PBE run on CdMgSSe (P3m1) finished: volume = 26 Å³ per atom
PBE run on ZrTi₂Nb₂N₅ (R3m) finished: volume = 11 Å³ per atom
r2SCAN run on Sn₅Ge₇ (C2) finished: volume = 25 Å³ per atom
r2SCAN run on lanthanum trichloride (Fm3̄m) finished: volume = 22 Å³ per atom
PET-OMat-S (machine-learned potential) run on Co₂NBr (P3m1) finished: volume = 14 Å³ per atom
LDA run on MnWCoNi (Fmmm) finished: volume = 11 Å³ per atom
LDA run on Sc₂ZrAs₂S₂ (Pmmm), biaxial ε∥ = -1.5%, (010) plane finished: volume = 20 Å³ per atom
PBEsol run on TaNbC2 (P-6m2) finished: volume = 13 Å³ per atom
MACE-MPA-0 (machine-learned potential) run on pyrochlore lutetium dititanate (Fd3̄m) finished: volume = 11 Å³ per atom
PET-MAD-S 1.6 (machine-learned potential) run on hafnium monosilicide (P6₃/mmc), starting from the NiAs-type structure (remark: doubtful: it relaxed to a cell whose proportions differ from the given one's by over 8%) finished: volume = 19 Å³ per atom [experiment: HfSi (Pnma): volume 16.97 Å³/atom (diffraction)]
PET-OMat-S (machine-learned potential) run on Ba₂VRuO₆ (P4/mmm) finished: volume = 13 Å³ per atom
LAK run on Hf2WTi2C5 (R3m) finished: volume = 11 Å³ per atom
r2SCAN run on BaS (P63/mmc), +2.4% uniaxial strain along [1-100] finished: volume = 34 Å³ per atom [experiment: unstrained BaS (Fm-3m): volume 32.58 Å³/atom (diffraction)]
revPBE run on RuNiSi4 (R-3m) finished: volume = 15 Å³ per atom
PBEsol run on ordered Mg₀.₄Cd₀.₆Te (Imm2) finished: volume = 34 Å³ per atom
LDA run on Ta₂WN₃ (P6̄) finished: volume = 11 Å³ per atom
r2SCAN run on CaIn (Pm3̄m), uniaxial [111] strain of +2% finished: volume = 29 Å³ per atom
r2SCAN run on CrNbN₂ (R3̄m) (remark: doubtful: it relaxed to a cell whose proportions differ from the given one's by over 8%) finished: volume = 10 Å³ per atom
PBEsol run on NbTi3Si2Ge2 (Pmmm) finished: volume = 15 Å³ per atom
PBE run on RuFe (Cmmm) finished: volume = 13 Å³ per atom
MACE-MPA-0 (machine-learned potential) run on GaAlC (F4̄3m) finished: volume = 13 Å³ per atom
RPBE run on MgZnO2 (Cm), Cm order with 50% unlike pairs finished: volume = 13 Å³ per atom
SevenNet-0 (machine-learned potential) run on Pt₁₀Zn₃Sn₃ (Amm2) finished: volume = 17 Å³ per atom
rigid-ion Morse (force field) run on MgScAlO4 (R3m), +1.5% biaxial strain in the (0001) plane finished: volume = 11 Å³ per atom